Simulation summary

niobium disulfide, two-dimensional crystal by GFN1-xTB (tight binding) -> N(E) within ~0.2 eV of EF 1.476 states/eV per atom
La₄Y₂O₉ (space group R3, no. 146), +1% isotropic strain within the (0001) plane by DFT-r2SCAN -> V/N 15.6 A^3/atom
boron nitride (space group P6̄m2, no. 187) by GW (G₀W₀@PBE) -> calculated energy gap 5.80 eV [experiment: optical gap 6.04 eV (deep-UV cryogenic micro-photoluminescence of the exciton)]
SbIn₂Bi₃ (space group P6̄m2, no. 187), +1.5% isotropic strain within the (101̄0) plane by DFT-PBE (remark: doubtful: the k-mesh, or the interpolation on it, may be too coarse) -> N(E) within ~0.2 eV of EF 0.608 states/eV per atom
ZrTaNbN₃ (space group Amm2, no. 38), ε = +1.5% along [100], all other strain components zero by PET-OMat-S (machine-learned potential) -> strain energy 4.021 meV per atom, uniaxial stress (tension positive) 7.398 GPa
Cu3Au-type TiPt₃ by DFT-PBE -> average band velocity magnitude at EF 2.797 10⁵ m/s
SnSi2C3 (space group P3m1), -3% biaxial strain in the (0001) plane by PET-OMAD-S (machine-learned potential) -> V/N 11.8 A^3/atom
NaAlS₂ (space group I4₁/amd, no. 141) by DFT-PBEsol -> crystal density 2.653 g/cm³, mean distance to the closest neighbouring atom 2.369 Å, a-axis lattice constant 5.243 Å, c-axis length 10.39 Å, mean Al-site bond distance (CN = 6) 2.520 Å
L12 ScIr₃ (space group Pm3̄m, no. 221) by PET-OMat-S (machine-learned potential) (remark: without LO-TO splitting) -> highest-frequency Γ mode without LO–TO splitting 249 cm⁻¹
TiMoN₂ (space group P6̄, no. 174), under uniaxial strain of -0.5% in the [11̄00] direction by DFT-PBEsol -> V/N 10.2 A^3/atom
Sr₂HfSnO₆ (space group P4/mmm, no. 123) by DFT-PBE -> V/N 14.2 A^3/atom
ordered In₀.₂₅Ga₀.₇₅S (space group P3m1, no. 156), under uniaxial strain of -1.5% in the [11̄00] direction by DFT (LDA) -> calculated direct band gap 1.360 eV
Ba₂ZrSnO₆ (space group Fm3̄m, no. 225), at a pressure of 6 GPa by DFT-PBEsol -> a-axis lattice constant 8.223 Å, crystal density 6.936 g/cm³, mean distance to the closest neighbouring atom 2.222 Å
Pb₃HfSn₂O₉ (space group Cmmm, no. 65) by DFT-PBEsol -> heat of formation -1.81 eV atom⁻¹
RuCu (space group Cmmm, no. 65) by DFT-PBEsol -> crystal density 10.66 g/cm³, mean distance to the closest neighbouring atom 2.557 Å, a-axis lattice constant 2.674 Å, lattice constant b 4.360 Å, c-axis length 4.397 Å, mean Ru-site bond distance (CN = 14) 2.733 Å
InI (space group Cmcm) by DFT (LDA) -> lowest zone-centre optic mode frequency (negative when imaginary) 23.17 cm⁻¹
Co₂PtNiGe₈ (space group C2/m, no. 12), +1.6% isotropic strain within the (001) plane by PET-OMat-S (machine-learned potential) -> V/N 16.2 A^3/atom
Ga5AlP3As3 (space group Cm), -1% uniaxial strain along [100] by DFT-PBEsol -> calculated energy gap 1.02 eV
FeCoPtNi (space group Pmmm), +2.4% biaxial strain in the (010) plane by PW91 -> net spin moment 1.44 μ_B/atom [experiment: unstrained FeCoPtNi (alloy, Fm-3m): saturation moment per atom 1.452 μB (50 K, isothermal magnetization)]
Cs₃BrI₂ (space group P4/mmm, no. 123) by DFT-PBE (remark: without LO-TO splitting) -> highest-frequency Γ mode without LO–TO splitting 81 cm⁻¹
ordered MoS₁.₅Se₀.₅ (space group P3m1, no. 156), under uniaxial strain of -2% in the [0001] direction by GLLB-SC (remark: doubtful) -> electron band mass 0.57 m_e
NbWS₄, two-dimensional crystal by GFN1-xTB (tight binding) -> N(E) within ~0.2 eV of EF 0.782 states/eV per atom, average in-plane Young's modulus of the sheet 72.16 N/m
W₂PtSi₃ (space group Cm, no. 8), fixed W₂GeSi₃ cell by DFT-PBEsol -> calculated energy gap 0.00 eV
PtRuNi₂Si₄ (space group Pm, no. 6) by DFT-r2SCAN -> N(E) within ~0.2 eV of EF 0.216 states/eV per atom
ordered GaAs₀.₇₅P₀.₂₅ (space group P4̄3m, no. 215) by DFT-PBEsol -> calculated direct band gap 0.676 eV [experiment: GaAs0.75P0.25 (alloy, F-43m): band gap 1.72 eV (film, photoluminescence)]
Ba₂LaTaO₆ (space group C2/m, no. 12) by DFT-PBEsol -> V/N 15.9 A^3/atom
GeSi4C4Sn (space group Imm2), +2% biaxial strain in the (001) plane by DFT-r2SCAN -> N(E) within ~0.2 eV of EF 0.090 states/eV per atom
Pd₂PtNi₅ (space group Cmmm, no. 65) by DFT-PBEsol -> net spin moment 0.55 μ_B/atom
W₂MoS₆ (space group P3m1, no. 156), +3% isotropic strain within the (0001) plane by rVV10 -> calculated direct band gap 1.126 eV
SiGe (space group P3m1) by DFT-PBE -> heat of formation 0.04 eV atom⁻¹
CoNiB₂ (space group P2₁/m, no. 11), under uniaxial strain of -1.6% in the [001] direction by DFT-PBEsol (remark: doubtful: the average over energy may be far from the value at the Fermi level itself, and can even change the other way) -> N(E) within ~0.2 eV of EF 0.460 states/eV per atom
cesium hexafluorotitanate (space group P3̄m1, no. 164) by DFT-PBE -> V/N 19.9 A^3/atom [experiment: volume 18.59 Å³/atom (295 K, diffraction)]